* CdBaF4 [Cmc21], constrained to the BaMgF4 lattice: PBEsol (remark: without LO-TO splitting) highest Γ-point phonon frequency 493 cm^-1
* zinc-blende aluminium nitride: r²SCAN (remark: without LO-TO splitting) highest Γ-point phonon frequency 664 cm^-1 [measured: AlN (F-43m): highest zone-centre phonon = 646 cm⁻¹ (film, infrared spectroscopic ellipsometry)]